formula; space group; case; method; remark; maximum zone-center phonon frequency (no LO-TO splitting) [cm⁻¹]; lab value
AlInCu; F4̄3m, cubic; cell parameters taken from AuInAl; SevenNet-0 (machine-learned potential); without LO-TO splitting; 132; -
rock salt zinc oxide; -; biaxially strained by -1% in the (111) plane; DFT-PBE; without LO-TO splitting; 226; unstrained ZnO (P63mc): highest zone-centre phonon = 551.7 cm⁻¹ (single crystal, 10 K, inelastic neutron scattering)
TaW3C2; P63/mmc; -; SevenNet-0 (machine-learned potential); without LO-TO splitting; 596; -
In2Ga2As3Sb; P3m1; -; GFN1-xTB (tight binding); without LO-TO splitting; 249; -